[SCAN] bismuth(III) sulfide, isolated sheet, 180°-twisted bilayer, S-on-Bi stacking: ionization potential (IP) = 6.4 eV
[GGA-PBE] HfTiSi2O8 [Cmmm], 2 + 2 superlattice: V/N = 10 Å3/atom
[PET-MAD-S 1.6 (machine-learned potential)] SnPbSeTe [P4/mmm]: V/N = 31 Å3/atom
[GGA-PBEsol] C15 Fe2Zr: DOS within ~0.4 eV of EF = 0.963 states/eV per atom, spin polarisation of the electronic states near the Fermi level = -15.49 %, largest on-site spin moment = 1.710 μ_B; vs experimental value: ordered moment 2.11 μB (for Fe, leaving out a diffuse negative magnetisation, at 4.2 K, by polarised neutron diffraction, on a single crystal)
[GLLB-SC] cubic BaSnO3 [Pm-3m]: calculated VBM–CBM gap = 2.5 eV; vs experimental value: band gap 3.1 eV (perovskite)
[RPBE] L21 TiMnCo2: net magnetic moment μ = 1.2 μB per atom
[PET-OMat-S (machine-learned potential)] SnGeSTe [P4mm]: highest Gamma-point phonon wavenumber of the calculated cell = 259.8 cm⁻¹
[revPBE] TiCo2Al intermetallic [P4/mmm]: net magnetic moment μ = 0.3 μB per atom; vs experimental value: TiCo2Al (L2_1, Fm-3m): saturation moment per atom 0.175 μB
[PBEsol+D3(BJ)] wurtzite gallium antimonide [P63mc] (remark: doubtful: it includes the strain energy of another functional's geometry): E_form = -0.1 eV atom⁻¹; vs experimental value: GaSb (F-43m): formation enthalpy -41.86 kJ/mol (298 K)
[HSE06@PBE] GaS, sheet, two layers, turned 180°, S over Ga: ionization potential (IP) = 6.4 eV
[PBE+D3(BJ)] MoTe2, sheet, two layers, parallel, Te over Te: electron affinity (EA) = 3.8 eV
[r2SCAN meta-GGA] MoSeTe, isolated sheet (remark: doubtful): ionization potential (IP) = 5.7 eV